{"formula": "CuScO2", "sg": "P-6m2", "case": "at 5 GPa", "xc": "DFT-PBE", "average volume per atom [A^3/atom]": 12.0, "experimental value": "CuScO2 (P63/mmc) at ambient pressure: volume = 12.77 Å³/atom (50 K, diffraction)"}
{"formula": "LaO (lanthanum monoxide)", "sg": "Fm-3m, no. 225", "xc": "PET-OMat-S (machine-learned potential)", "average volume per atom [A^3/atom]": 17.2}
{"formula": "Ge2SiC", "sg": "P-4m2, no. 115", "case": "+2% biaxial strain in the (100) plane", "xc": "DFT-PBEsol", "average volume per atom [A^3/atom]": 16.9}
{"formula": "AlBN2", "sg": "Cm, no. 8", "case": "+0.8% biaxial strain in the (100) plane", "xc": "DFT-PBEsol", "longest B–X distance (X = first-shell neighbor) [Å]": 1.519, "ε⊥ (normal to the (100) plane) [%]": -0.681}